DFT results

CdZnP4 (No. 22), constrained to the CdZnAs4 lattice; PBE; mean distance to the nearest neighbour: 2.389 Å; mean distance from the P site to its 4 nearest neighbours: 2.471 Å
Al3As2Sb (P3m1); PBEsol; lowest optical phonon at the zone centre (negative if imaginary): 35.28 cm⁻¹
BiSbTe3 (Immm); SevenNet-l3i5 (machine-learned potential); bulk modulus: 40 GPa
WTiSi2 (No. 26); LDA; density of states within about 0.2 eV of the Fermi level: 0.714 states/eV per atom
BiSbSe2Te (No. 160); LDA; lowest optical phonon at the zone centre (negative if imaginary): 54.64 cm⁻¹
Cs2RbCl3 (No. 139); PBEsol; volume: 39.2 Å³ per atom
TaTi3Si4 (Pmmm); LDA; volume: 14.2 Å³ per atom
La2Pd3IrSi4 (No. 99); AM05 (remark: doubtful: it includes the strain energy of another functional's geometry); energy of formation: -0.99 eV per atom
SbB2As3 (P-6m2), +1% biaxial strain in the (0001) plane; PBE+D3(BJ); volume: 21.2 Å³ per atom
VP2 (P6/mmm); PBE; density of states within about 0.2 eV of the Fermi level: 0.919 states/eV per atom; Drude plasma energy (mean over directions): 8.619 eV; Drude plasma energy (in the basal plane): 8.127 eV; Drude plasma energy (along c): 9.527 eV; resistivity times mean free path, ρλ (mean over directions): 4.903 10⁻¹⁶ Ω m²; resistivity times mean free path, ρλ (in the basal plane): 5.406 10⁻¹⁶ Ω m²
Sn2GeSi5 (No. 160), biaxial ε∥ = +1%, (100) plane; PBEsol; lattice constant c: 80.51 Å; density: 3.891 g/cm³; mean distance to the nearest neighbour: 2.432 Å; shortest distance from Sn to its first shell of neighbours: 2.537 Å; longest distance from Sn to its first shell of neighbours: 2.666 Å; strain normal to the (100) plane: -0.603 %
WTi3O8 (No. 12), biaxial ε∥ = +1%, (001) plane; LDA; theoretical band gap: 0.00 eV
ZrGeSi2O8 (No. 12); rigid-ion Morse (force field); volume: 9.6 Å³ per atom
berndtite (stannic sulfide) (No. 164); revPBE+D3(BJ); volume: 21.5 Å³ per atom
TiMo3N2 (No. 44); PET-OMat-S (machine-learned potential); volume: 12.1 Å³ per atom
RuFe2Pd (No. 123); PBEsol (remark: not the ground state); volume: 13.0 Å³ per atom
B2 CoGa (No. 221), biaxial ε∥ = -1.5%, (001) plane; PBEsol (remark: doubtful: differences from other cells or methods may come from unequal k-meshes, smearings or other settings); lowest optical phonon at the zone centre (negative if imaginary): 243.1 cm⁻¹
Y2CdSe4 (No. 227), pressurized to 2 GPa; LDA; volume: 26.2 Å³ per atom
rock-salt HfN (Fm-3m); WC; density of states within about 0.2 eV of the Fermi level: 0.298 states/eV per atom; mean Fermi velocity: 11.09 10⁵ m/s
strontium zirconium trioxide (No. 221), constrained to the SrTiO3 lattice; PBEsol; mean distance to the nearest neighbour: 2.108 Å; mean distance from the Zr site to its 6 nearest neighbours: 1.946 Å
zirconium(IV) oxide (No. 137), +3.6% strain applied along the [110] axis; LDA (remark: without LO-TO splitting); top optical phonon: 650 cm⁻¹ [measured: unstrained ZrO2 (tetragonal, P42/nmc): highest zone-centre phonon = 648 cm⁻¹ (powder, Raman spectroscopy)]
Ga2AlB3P6 (No. 156); PBE+D3(BJ); density: 3.285 g/cm³; mean distance to the nearest neighbour: 2.192 Å; lattice constant a: 3.209 Å; lattice constant c: 21.80 Å; mean distance from the P site to its first shell of neighbours: 2.291 Å
Nb4MoN5 (No. 166), pressurized to 10 GPa; r2SCAN; volume: 10.3 Å³ per atom
In2AlAs3 (No. 156), -1.2% strain applied along the [11-20] axis; PBEsol; theoretical band gap: 0.15 eV
LaLuTaNbO8 (P2), +2% biaxial strain in the (010) plane; LDA; theoretical smallest direct gap: 3.673 eV
Al2B3N3P2 (No. 8); PBE; mean electron mass: 0.46 electron masses
hP12-tungsten diboride, biaxial ε∥ = -1.6%, (10-10) plane; r2SCAN; density of states within about 0.4 eV of the Fermi level: 0.244 states/eV per atom; energy relative to the unstrained cell: 12.19 meV/atom; mean in-plane stress, positive in tension: -13.42 GPa
MgCo3C2 (No. 181); PBE; largest spin moment on one atom: 0.000 μB
Mo3TlTe3 (No. 176), -1.5% strain applied along the [11-20] axis; HSE03; theoretical band gap: 0.00 eV
CsRbSbTlCl6 (No. 216); PBEsol; lowest optical phonon at the zone centre (negative if imaginary): -49.68 cm⁻¹
Sn2Ge2SSe3 (Pm); rev-vdW-DF2; hole mass (harmonic mean over directions): 0.322 m_e
PbTi2SnO6 (No. 123); PBEsol; volume: 12.0 Å³ per atom